DFT results

LiTeOF5 in P-1
functional: HSE06
computed E_gap: 5.47 eV

Cd3(OH)BrCl4 in R-3m, rhombohedral
functional: HSE06+D3
computed E_gap: 2.19 eV

ordered Ba0.5Sr0.5O2 in C2/m, monoclinic, start: r²SCAN
functional: GW (G0W0 from r²SCAN)
computed E_gap: 5.23 eV

Y2PdAu3 in P4mm
functional: LDA
computed E_gap: 0.00 eV

HgCdZn(SH)S2Cl in P-1, triclinic
functional: HSE06+D3
computed E_gap: 2.51 eV

Ni3Al2Si3 in R-3m, rhombohedral
functional: r²SCAN
computed E_gap: 0.00 eV

Pb2ZnSF4 in Pm, monoclinic
functional: HSE06
computed E_gap: 3.77 eV

Bi4TeSe5 in P2/m
functional: HSE06 with spin-orbit coupling
computed E_gap: 0.12 eV

Ni8GaSi15 in F-43m, cubic
functional: r²SCAN
computed E_gap: 0.00 eV

ordered Ba1.5Sr0.5ZrNbO6 in P-3, trigonal
functional: HSE06
computed E_gap: 1.74 eV

Cu7GaAl6O14 in C2/m, monoclinic
functional: HSE06
computed E_gap: 3.29 eV

ordered SiSe1.5S0.5 in I2_12_12_1, orthorhombic
functional: r²SCAN+rVV10
computed E_gap: 1.72 eV

ordered CdTe0.5S0.5 in P-4m2, tetragonal
functional: HSE06
computed E_gap: 1.35 eV

GaAl3O6 in P-1
functional: HSE06
computed E_gap: 5.77 eV
expt.: GaAl3O6 (alloy, R-3c): band gap 7.88 eV (film, XPS energy-loss onset)

Cs4In3AlSi2P8 in I222
functional: HSE06
computed E_gap: 2.23 eV

Ca8PdGe11O32 in C2/m
functional: HSE06
computed E_gap: 4.39 eV

Ba4Zr3O8Se2 in I4/mmm
functional: HSE06
computed E_gap: 2.50 eV

Y2O2(O2) in C2/m, monoclinic
functional: r²SCAN+rVV10
computed E_gap: 3.67 eV

K2HfO2(O2) in C2/c
functional: HSE06
computed E_gap: 5.43 eV

Cs4NbSbS3 in R3m, rhombohedral
functional: DD-RSH-CAM with spin-orbit coupling
computed E_gap: 2.60 eV

PbCd2Br6 in R-3m, rhombohedral
functional: HSE06
computed E_gap: 3.34 eV

Gd2Zr2O7 in Amm2, orthorhombic
functional: r²SCAN
computed E_gap: 3.96 eV

BiCuCl4 in I4_1/a, tetragonal
functional: HSE06
computed E_gap: 2.68 eV

La3BiO3 in P4_2/mnm, tetragonal
functional: HSE06
computed E_gap: 0.80 eV